Simulation summary

Li2AuGe (F-43m) by DFT-r2SCAN => calculated band gap 0.00 eV
GeZr4O10 (I4/mmm, tetragonal), under 4 GPa by DFT-PBEsol => calculated band gap 0.25 eV
Sn4S2SeTe (Pm), -0.5% biaxial strain in the (100) plane by DFT (LDA) => calculated band gap 0.38 eV
ordered MoSe1.5Te0.5 (P3m1, trigonal), uniaxial strain ε = -0.75% along [0001] by HSE06@PBE => calculated band gap 0.96 eV; vs measured: MoSe1.5Te0.5 (alloy, P63/mmc): optical gap = 1.42 eV (1 layer, photoluminescence peak)
AgCu2Al (Imm2), -0.8% uniaxial strain along [001] by DFT-PBEsol => volume 13.4 Å³ per atom
PbSnO3 (lead metastannate) (Pm-3m, cubic), constrained to the PbTiO3 lattice by r2SCANh => calculated band gap 4.15 eV; vs measured: unstrained PbSnO3 (Fd-3m): band gap = 2.8 eV (powder, UV-vis diffuse reflectance)
Pb2RbI5 (I4/mcm, tetragonal), +1.5% (110) biaxial strain by DFT-PBEsol => strain normal to the (110) plane -0.593 %
Cd2SeTe (R3m), +2% biaxial strain in the (0001) plane, other dimensions held by DFT-PBEsol => energy relative to the unstrained cell 7.023 meV/atom, mean in-plane stress, positive in tension 1.928 GPa
FeCdLiF6 (P-31c, trigonal) by PBE+U => formation energy -2.75 eV per atom
14H-silicon carbide (P3m1, trigonal), biaxially strained by -3.6% in the (0001) plane, cell otherwise fixed by DFT-PBEsol => electron effective mass 0.51 electron masses; vs measured: unstrained SiC (α, wurtzite, P63mc): electron mass = 0.6 m_e
InYF6 (P4/mmm, tetragonal) by DFT-PBEsol => shear modulus (Hill average) 31.94 GPa, Young's modulus (Hill average) 84.92 GPa, elastic constant C11 216.0 GPa, elastic constant C12 15.53 GPa, elastic constant C13 16.72 GPa
W2MoS9 (Cmmm, orthorhombic), under 1 GPa by DFT-r2SCAN => calculated band gap 0.00 eV
TaSe2, sheet, -1% biaxial strain in its plane by PET-OMat-S (machine-learned potential) => energy relative to the unstrained cell 3.003 meV/atom, mean in-plane stress, positive in tension -1.327 N/m
TiSi2O6 (C222, orthorhombic), uniaxial strain ε = -1.6% along [010] by rigid-ion Morse (force field) => volume 15.4 Å³ per atom
Cd7S3Se2Te2 (Imm2) by PBE+D3(BJ) (remark: doubtful: it includes the strain energy of another functional's geometry) => formation energy -0.50 eV per atom
ZnBeSTe (Cm, monoclinic), -1.6% (001) biaxial strain by HSE06@PBE => calculated band gap 2.25 eV